How well do first-principles methods describe Sr5Mn5O13 (P4/m)?

### Volume
| source | value | notes |
|---|---|---|
| r²SCAN+U | 12.32 Å³/atom | calculated |
| r²SCAN+rVV10 | 12.06 Å³/atom | calculated |
| r2SCAN | 12.23 Å³/atom | calculated |
| HSE06 | 12.22 Å³/atom | calculated |
| expt. | 12.29 Å³/atom | 293 K, diffraction |